Simulation summary

Formula, Symmetry, System, Functional, Remark, Result, experimental value
β-SiC, -, -, vdW-DF-cx, -, lattice parameter a 4.369 Å, a = 4.358 Å (β)
In(OH)3, R-3, -, r2SCAN meta-GGA, -, lattice parameter a 11.311 Å; cell length c 6.855 Å, -
σ-Ta2Al, P42/mnm, -, BEEF-vdW, -, formation energy from the elements -0.25 eV atom⁻¹, "formation enthalpy = -34.2 kJ/mol (298 K, Knudsen effusion mass spectrometry)"
Na2CdGe2S6, Cc, -, RPBE, it relaxed far from the starting structure, computed bandgap 2.28 eV, -
alpha-SrTa2O6, -, -, rev-vdW-DF2, -, formation energy from the elements -3.20 eV atom⁻¹, -
rock-salt ZrC, -, r2SCAN-optimized structure, GLLB-SC, -, computed bandgap 0.00 eV, -
corundum-type Ti2O3, R-3c, -, r2SCAN+D3, -, compressional wave velocity vp 8.87 km/s; vT 4.58 km/s; ΘD 701 K, "longitudinal speed of sound = 8.535 km/s (α-Al2O3 type, 296 K, Hill average of single-crystal constants, ultrasonic pulse), transverse speed of sound = 4.529 km/s (α-Al2O3 type, 300 K, Hill average of single-crystal constants, ultrasonic pulse), Debye temperature = 674 K (calorimetric, specific heat)"
monoclinic CuMnO2, -, -, r2SCAN+rVV10, -, Mn spin magnetic moment ms 3.25 Bohr magnetons, "ordered moment = 3.03 μB (for Mn, roughly, at 4 K, by neutron diffraction, on a powder)"
Heusler Pd2TiSn, Fm-3m, -, r2SCAN+rVV10, -, binding energy per atom relative to free atoms 4.95 eV atom⁻¹, -
K3YF6, P21/c, -, PBE+D3, without LO-TO splitting, highest Γ-point phonon frequency 452 cm^-1, -
Magnéli phase Ti4O7, -, -, DFT (PBE), -, Ti spin magnetic moment ms 0.28 Bohr magnetons, -
C15 TaV2, Fd-3m, -, OFR2, -, lattice parameter a 7.070 Å, a = 7.16 Å (diffraction)
orthorhombic CsTmZnTe3, Cmcm, -, DFT (PBEsol), -, formation energy from the elements -1.06 eV atom⁻¹, -
cubic Laves phase ScIr2, -, -, DFT (PBE), -, lattice parameter a 7.403 Å, a = 7.348 Å (diffraction)
tetragonal CeC2, I4/mmm, -, r2SCAN-L, -, formation energy from the elements -0.36 eV atom⁻¹, "formation enthalpy = -97.1 kJ/mol (tetragonal, 298 K)"
cubic BSb, F-43m, r2SCAN-optimized structure, CAM-B3LYP, -, computed min. direct gap 6.15 eV, -